HfWSiPd [Pmmm], at 10 GPa; SevenNet-l3i5 (machine-learned potential) (remark: doubtful: it relaxed to a cell whose proportions differ from the given one's by over 8%); cell volume per atom: 15.2 Å³/atom
ordered GaP₀.₂₅As₀.₇₅ [Amm2, orthorhombic], +3.6% strain applied along the [100] axis; GGA-PBE; cell volume per atom: 23.4 Å³/atom
ordered Sn₁.₅Ge₀.₅SiN₄ [Pm, monoclinic], (001) in-plane biaxial strain of -2%; GGA-PBE; cell volume per atom: 13.7 Å³/atom
wurtzite Si₀.₅Ge₀.₅ [P6₃mc, hexagonal]; r²SCAN+rVV10; cell volume per atom: 21.3 Å³/atom
F4 La1 Li1 [P6̄m2, hexagonal]; PBE+D3(BJ); cell volume per atom: 12.3 Å³/atom
In [I4/mmm]; DFT-LDA; cell volume per atom: 25.0 Å³/atom [observed: volume 26.14 Å³/atom (diffraction)]
Au2 Mn1 [I4/mmm, tetragonal], at p = 15 GPa; GGA-PBE; cell volume per atom: 15.4 Å³/atom
As1 In1 [P4/mmm, tetragonal]; vdW-DF-C09; cell volume per atom: 24.0 Å³/atom [observed: As1 In1 (F-43m): volume 27.79 Å³/atom (diffraction)]
Hf2 O6 Ti1 [P3̄m1, trigonal], at p = 20 GPa; GGA-PBEsol; cell volume per atom: 9.5 Å³/atom
O9 Pb3 Ti2 Zr1 [Pmm2, orthorhombic], (100) in-plane biaxial strain of +2%; GGA-PBEsol; cell volume per atom: 13.6 Å³/atom
K1 O6 Sc1 Zr2 [Pmm2, orthorhombic]; r²SCAN; cell volume per atom: 14.4 Å³/atom
Hg1 Sr3 [Fm3̄m, cubic]; PW91; cell volume per atom: 36.4 Å³/atom
Al2 B2 W1 [Imm2, orthorhombic]; GGA-PBEsol; cell volume per atom: 12.4 Å³/atom
Mo1 Si6 W2 [C222, orthorhombic]; PET-MAD-S 1.6 (machine-learned potential); cell volume per atom: 13.3 Å³/atom
B5 Ga1 N4 P2 [Amm2, orthorhombic], at p = 1 GPa; MACE-MPA-0+D3(BJ) (machine-learned potential) (remark: doubtful: it relaxed to a cell whose proportions differ from the given one's by over 8%); cell volume per atom: 11.5 Å³/atom
Cu3 Ni2 [I4/mmm, tetragonal]; MEAM (force field); cell volume per atom: 11.4 Å³/atom
spinel Co₃S₄; WC; cell volume per atom: 13.8 Å³/atom [observed: volume 14.91 Å³/atom (diffraction)]
ordered PtPdGe₀.₅Si₁.₅ [Pm, monoclinic], (001) in-plane biaxial strain of +1%; GGA-PBEsol; cell volume per atom: 15.2 Å³/atom
pyrite-type PdSb₂, -1% strain applied along the [110] axis; GGA-PBEsol; cell volume per atom: 22.4 Å³/atom [observed: unstrained PdSb2 (Pa-3): volume 22.51 Å³/atom (diffraction)]
Cu2In2S3Se [C2], -0.5% uniaxial strain along [010]; r²SCAN; cell volume per atom: 22.0 Å³/atom
Ge1 Mn1 Na2 S4 [I4̄2m, tetragonal], (110) in-plane biaxial strain of -1.2%; GGA-PBEsol; cell volume per atom: 19.4 Å³/atom
Na1 Pd4 Sb2 [R3̄m, rhombohedral]; SevenNet-0 (machine-learned potential); cell volume per atom: 20.3 Å³/atom
ordered In₀.₂₅Ga₀.₂₅Al₀.₅N [Aem2, orthorhombic]; r²SCAN; cell volume per atom: 11.8 Å³/atom
K1 La1 S1 Te1 [R3m, rhombohedral]; PET-OMat-S (machine-learned potential); cell volume per atom: 34.2 Å³/atom
NbSnTe4 [P3m1]; rVV10; cell volume per atom: 31.4 Å³/atom
B1 N1 [Fmm2, orthorhombic], +1% strain applied along the [010] axis; vdW-DF-cx; cell volume per atom: 8.8 Å³/atom [observed: unstrained B1 N1 (F-43m): volume 5.91 Å³/atom (diffraction)]
Ga1 In5 N6 [R3, rhombohedral]; r²SCAN; cell volume per atom: 14.9 Å³/atom
Mo3 Nb1 W1 [Fmm2, orthorhombic]; MACE-MPA-0 (machine-learned potential); cell volume per atom: 16.2 Å³/atom
ordered Sc₀.₆In₀.₄N [R3̄m, rhombohedral], -1.2% strain applied along the [0001] axis; PET-OMat-S+D3(BJ) (machine-learned potential); cell volume per atom: 11.7 Å³/atom
InB3N4 [P-43m]; DFT-LDA; cell volume per atom: 7.8 Å³/atom
Nb1 O4 W1 [I4̄m2, tetragonal], +0.75% strain applied along the [100] axis; DFT-LDA; cell volume per atom: 10.8 Å³/atom
ZrNi2 [Fd-3m]; PET-MAD-S 1.6 (machine-learned potential); cell volume per atom: 13.8 Å³/atom [observed: volume 13.84 Å³/atom (diffraction)]